Simulation summary

We ran PET-OMAD-S+D3(BJ) (machine-learned potential) on sinoite (disilicon dinitride oxide) (-1.2% biaxial strain in the (010) plane) and found that its volume is 11.5 Å³/atom. Measurements on unstrained Si2N2O (Cmc21) find a volume of 11.70 Å³/atom (diffraction).